| Crystal | Symmetry | System | Method | Result | lab value |
|---|---|---|---|---|---|
| BiKCsF6 | P3m1 | - | mBEEF | ΔEf -2.60 eV atom⁻¹ | - |
| AgPtY2 | Amm2 | - | r2SCAN meta-GGA | lowest zone-center optical phonon frequency (negative if imaginary) 77.61 cm⁻¹ | - |
| ZnBaO2 | Cmcm | - | PET-OMAD-S (machine-learned potential) | atomic volume 15.2 Å³ per atom | ZnBaO2 (P3121): volume 16.84 Å³/atom (diffraction) |
| Be4SiC3N8 | C2 | - | DFT (PBEsol) | mean clamped-ion dielectric constant 3.941; long-wavelength index of refraction (isotropic average) 1.985 | - |
| Sn2Ge5Si | R3m | - | optB88-vdW | atomic volume 26.7 Å³ per atom | - |
| wurtzite InP | P63mc | +1.5% uniaxial strain along [1-100] | DFT (PBEsol) | lowest zone-center optical phonon frequency (negative if imaginary) 51.98 cm⁻¹; κl,avg (300 K) 57.64 W/(m·K); lattice thermal conductivity perpendicular to the c axis at room temperature 58.40 W/(m·K); lattice contribution to the c-axis thermal conductivity at room temperature 56.12 W/(m·K); average κL at room temperature (isotopically pure) 58.08 W/(m·K) | unstrained InP (cubic, F-43m): thermal conductivity 68 W/(m K) (300 K), thermal conductivity 70 W/(m K); unstrained InP (zincblende, F-43m): thermal conductivity 68 W/(m K) (298 K) |
| MgAs2P2 | P21/c | - | r2SCAN meta-GGA | ΔEf -0.32 eV atom⁻¹ | - |
| Y3SiC | Pm-3m | - | HSE06 hybrid DFT | isotropic Poisson ratio (VRH) 0.187; longitudinal wave velocity of the polycrystalline aggregate 6.337 km/s; speed of sound (shear waves, polycrystal) 3.932 km/s; θD from the mean sound velocity 461.0 K | - |